Formula	Space group	Case	Theory	Remark	Result	measured
Ag2Cu7Sn3	P3m1, No. 156	-	r2SCAN	-	average DOS within approximately ±0.4 eV of the Fermi level 0.217 states/eV per atom	-
ordered In0.2Ga0.4Al0.4N	Cm, No. 8	[001] axis strained uniaxially by +2.4%	PBEsol	-	electron effective mass 0.19 mₑ	-
ordered Ga1.5Al1.5N2As	Pmm2, No. 25	[010] axis strained uniaxially by +1%	PBEsol	-	volume per atom 14.2 Å3/atom	-
CuSiSb2	P4/mmm	at 4 GPa	PBE	doubtful	Fermi-surface average of vF 10.35 10⁵ m/s	-
fluorite-type PtIn2	-	-	r2SCAN	-	volume per atom 21.9 Å3/atom	volume = 21.37 Å³/atom (diffraction)
AgLi6BiO6	R-3m, No. 166	-	PBE	-	volumetric mass density 4.986 g/cm³; avg. NN distance rNN 2.026 Å; length of lattice vector a 8.454 Å; c lattice constant 7.336 Å; mean distance d_avg of the 24 nearest atoms from the Ag site 3.052 Å	-
TaC	Fm-3m, No. 225	constrained to the ZrC lattice	PBE+SOC	-	D(EF) 0.367 states/eV per atom; Fermi-surface average of vF 8.647 10⁵ m/s	-
ordered Mg0.25Zn0.75O	P3m1, No. 156	[0001] axis strained uniaxially by +2%	GW (G₀W₀@PBE)	-	calculated Eg (direct) 2.460 eV	Mg0.25Zn0.75O (alloy, wurtzite, P63mc): band gap = 3.8 eV (film, 300 K, optical absorption)
NaLaZr2O6	Fm-3m, No. 225	-	HSE06@PBE	-	calculated electronic band gap 4.83 eV	-
Al2PAs	R3m	-1.5% uniaxial strain along [0001]	PET-OMAD-S (machine-learned potential)	-	strain energy Es 1.828 meV/atom; σ (uniaxial, tension positive) -1.823 GPa	-
ordered AlP0.75As0.25	Amm2, No. 38	-	rSCAN	-	calculated Eg (direct) 1.779 eV	-
ordered Ga0.75Al0.25P0.75As0.25	Cm, No. 8	[010] axis strained uniaxially by +3%	r2SCAN+rVV10	-	reciprocal of the direction-averaged inverse hole effective mass 0.222 mₑ	-
ThAl2	P6/mmm, No. 191	[0001] axis strained uniaxially by +1.2%	LDA+SOC	-	volume per atom 22.4 Å3/atom	unstrained ThAl2 (P6/mmm): volume = 23.13 Å³/atom (diffraction)
GaN	-	+3% (0001) biaxial strain, out-of-plane dimension fixed	GW (G₀W₀@PBE)	-	calculated Eg (direct) 2.543 eV	unstrained GaN (hexagonal, P63mc): band gap = 3.45 eV
Ge2SbBiTe5	P3m1	-	rev-vdW-DF2	-	reciprocal of the direction-averaged inverse hole effective mass 0.062 mₑ	-
FeS	P4/nmm	-	PET-OMat-S (machine-learned potential)	not the ground state	volume per atom 14.7 Å3/atom	volume = 16.98 Å³/atom (diffraction)
ScIn2N3	P3m1	-	HSE06	-	calculated electronic band gap 1.67 eV	-
Ti4CN3	P4/mmm, No. 123	-	PBE	-	volume per atom 9.7 Å3/atom	-
InGaNSb	P3m1, No. 156	-2% biaxial strain parallel to (0001)	MACE-MPA-0 (machine-learned potential)	-	strain energy Es 4.717 meV/atom; mean biaxial stress (tension positive) -1.665 GPa	-
SiGe	Pmma	-	PBEsol	-	reciprocal of the direction-averaged inverse hole effective mass 0.138 mₑ	-
ScInAlN3	P3m1	-	MACE-MPA-0+D3(BJ) (machine-learned potential)	without LO-TO splitting	highest Γ-point phonon frequency 634 cm⁻¹	-
ordered In0.4Ga0.6P0.2As0.8	R3m, No. 160	6 GPa	PBEsol	-	length of lattice vector a 3.988 Å; c lattice constant 49.03 Å; volumetric mass density 5.678 g/cm³; avg. NN distance rNN 2.397 Å; minimum first-shell coordination distance d_min of Ga 2.299 Å; distance from Ga to its farthest first-shell neighbor 2.423 Å	-
W3CrO12	R-3	-	PBEsol	doubtful: the gap is so narrow that the bands may be crossed or inverted	calculated electronic band gap 0.08 eV	-
Cu2SnMoSe6	R3	on the lattice of Cu2SnMoS6	revPBE	-	average DOS within approximately ±0.2 eV of the Fermi level 0.400 states/eV per atom	-